Simulation summary

Crystal & Symmetry & System & Functional & Remark & Theoretical band gap E$_{g}$ [eV] & experiment \\
\hline
ZnGaAlS$_{4}$ & #82 & - & HISS & - & 4.7 & - \\
CsRbAl2S4 & C2 & -2% uniaxial strain along [010] & vdW-DF3-opt1 & - & 3.2 & - \\
ordered Ba$_{0.25}$Sr$_{0.75}$HgIn & #6 & - & hybrid DFT (HSE06) & - & 0.0 & - \\
Nb4AuAlC2 & P-6m2 & - & vdW-DF3-opt2 & - & 0.0 & - \\
RuAl & R-3m & - & hybrid DFT (HSE06) & - & 0.0 & RuAl (Pm-3m): band gap 0 eV (metallic, no gap) \\
Hf$_{2}$GaC & #166 & [11-20] axis strained uniaxially by -0.75% & HISS & - & 0.0 & - \\
Y2CuAgSn & Amm2 & - & hybrid DFT (HSE06) & - & 0.0 & - \\
ScAu$_{4}$Zn$_{3}$ & #123 & cell parameters taken from TiAu$_{4}$Zn$_{3}$ & hybrid DFT (HSE06) & - & 0.0 & - \\
GaPO$_{4}$ & #82 & - & hybrid DFT (HSE06) & - & 6.9 & GaPO4 (P3121): band gap 7.1 eV \\
ordered Ga$_{0.75}$Al$_{0.25}$N & #6 & - & hybrid DFT (HSE06) & - & 3.7 & Ga0.75Al0.25N (alloy, P63mc): band gap 3.95 eV (film, 106 nm, 300 K, spectroscopic ellipsometry) \\
ordered Cs$_{0.5}$Rb$_{0.5}$AuF$_{4}$ & #44 & - & optB88-vdW & - & 2.4 & - \\
LaAuCo2 & R3m & - & revTPSS & - & 0.0 & - \\
LaTaNi$_{2}$Ge$_{2}$ & #164 & - & hybrid DFT (HSE06) & - & 0.0 & - \\
NaPbSb & F-43m & - & hybrid DFT (HSE06) & - & 0.0 & - \\
K$_{2}$HgSiS$_{2}$Se$_{2}$ & #5 & - & MN15-L & - & 1.7 & - \\
BaSi2 & P6/mmm & - & PBEsol+SOC & - & 0.0 & BaSi2 (Pnma): band gap 1.3 eV \\
ordered Rb$_{0.75}$Na$_{0.25}$I & #65 & - & SOGGA11-X & - & 6.0 & - \\
Sc$_{2}$ZnAl & #225 & - & HSEsol & - & 0.0 & - \\
La$_{3}$TaO$_{7}$ & #20 & - & DFT-LDA & doubtful & 3.5 & La3TaO7 (orthorhombic weberite, Cmcm): band gap 4.6 eV \\
K4Pt2S2TeSe & Cm & - & DFT (PBEsol) & - & 1.0 & - \\
NaAg$_{2}$InCl$_{6}$ & #146 & - & DFT (r2SCAN) & - & 2.5 & - \\
BN & #187 & [0001] axis strained uniaxially by +1.5% & GFN1-xTB (tight binding) & - & 4.0 & unstrained BN (P-6m2): optical gap 6.04 eV (deep-UV cryogenic micro-photoluminescence of the exciton) \\
V5RuSi2 & P-4m2 & on the lattice of V5RuGe2 & hybrid DFT (HSE06) & - & 0.0 & - \\
ordered Zn$_{0.8}$Cd$_{0.2}$S$_{0.6}$Te$_{0.4}$ & #1 & - & hybrid DFT (HSE06) & - & 2.3 & - \\